DFT results

Task: estimate the PBEsol result for ZrNb3CrN5 [R3m].
Answer: net magnetization 0.19 μB per atom

Task: estimate the r2SCAN result for BaNiBiO6 [P312] (cell parameters taken from BaPtBiO6).
Answer: net magnetization 0.11 μB per atom

Task: estimate the r2SCAN result for ZrVO4 [P2/c] (ferromagnetic).
Answer: net magnetization 0.17 μB per atom

Q: What does r2SCAN give for Ru4CoAu4 [I4/mmm] (under biaxial strain of -2.4% in the (100) plane)?
A: The net magnetization is 0.54 μB per atom.

Q: What does rVV10 give for CdI2-type FeBr2 (spin-parallel state)?
A: The net magnetization is 1.33 μB per atom.
Experiment gives FeBr2 (P-3m1) a saturation moment per atom of 1.416 μB (in a saturating field, 4.2 K, magnetization above the metamagnetic transition at 3.15 T).

Task: estimate the PBEsol result for BaCoSe2O8 [R-3] (spiral magnetic structure, 120° turn angle).
Answer: net magnetization 0.00 μB per atom

Task: estimate the revTPSS result for Cr3Ni5 [Cmmm] (remark: doubtful).
Answer: net magnetization 0.31 μB per atom

Q: What does PBEsol give for RuRhCo6 [Pmm2] (under biaxial strain of -1% in the (001) plane)?
A: The net magnetization is 1.08 μB per atom.